Calculated properties

Task: estimate the BEEF-vdW result for TbN [Fm-3m].
Answer: energy of formation -1.6 eV/atom
As measured, it has a formation enthalpy of -350 kJ/mol (powder, 298 K, oxide melt solution calorimetry).

Task: estimate the BEEF-vdW result for AuBe5-type ZrNi5.
Answer: energy of formation -0.3 eV/atom
Measurements on it find a formation enthalpy of -210 kJ/mol.